Calculations on indium mononitride [F-43m, no. 216] (-4.5% biaxial strain in the (001) plane) with DFT (LDA) yield a V/N of 14.7 A^3/atom. As measured, unstrained InN (P63mc) has a volume of 15.39 Å³/atom (diffraction).
With DFT (r2SCAN), we obtain for GaBAs2 [P-4m2] a V/N of 18.0 A^3/atom.
With GFN1-xTB (tight binding), we obtain for GeSi5 [I-4m2] a V/N of 22.3 A^3/atom.
With DFT (PBE), we obtain for Hf2ZrTiO8 [P-4m2] a V/N of 11.0 A^3/atom.
With DFT (PBE), we obtain for W3ReFe8 [P3m1] (remark: doubtful) a V/N of 12.1 A^3/atom.
Calculations on GaIn3N4 [Pm, no. 6] with DFT (PBEsol) yield a V/N of 14.4 A^3/atom.
Calculations on Ti5Nb2N7 [C2/m, no. 12] (C2/m order with 38% unlike pairs) with DFT (PBE) yield a V/N of 9.9 A^3/atom.
Calculations on zirconium(IV) oxide [P4_2/nmc, no. 137] with DFT (r2SCAN) yield a V/N of 11.3 A^3/atom. Experimentally, it has a volume of 11.13 Å³/atom (diffraction).
Calculations on γ-indium(II) selenide (+0.8% uniaxial strain along [11-20]) with PET-OMat-S+D3(BJ) (machine-learned potential) yield a V/N of 29.4 A^3/atom.
Calculations on In4Ga3P7 [R3m, no. 160] with GFN1-xTB (tight binding) yield a V/N of 24.4 A^3/atom.
Calculations on NbWSe4 [P-6m2, no. 187] with GFN1-xTB (tight binding) yield a V/N of 18.3 A^3/atom.
With DFT (PBEsol), we obtain for Rb2TeCl3Br3 [R3m] (+4.5% uniaxial strain along [11-20]) a V/N of 32.7 A^3/atom.
Calculations on rock-salt RbI [Fm-3m] (at 4.5 GPa) with DFT (r2SCAN) yield a V/N of 40.4 A^3/atom. Experiment gives RbI (Fm-3m) at ambient pressure a volume of 49.47 Å³/atom (diffraction).
With Stillinger-Weber (force field), we obtain for Cd3ZnS2Se2 [P3m1, no. 156] a V/N of 24.9 A^3/atom.
With WC, we obtain for Al4P3As [Amm2, no. 38] a V/N of 21.1 A^3/atom.
Calculations on Cs2LiAlI6 [P4/mmm, no. 123] with PET-MAD-S 1.6 (machine-learned potential) yield a V/N of 40.1 A^3/atom.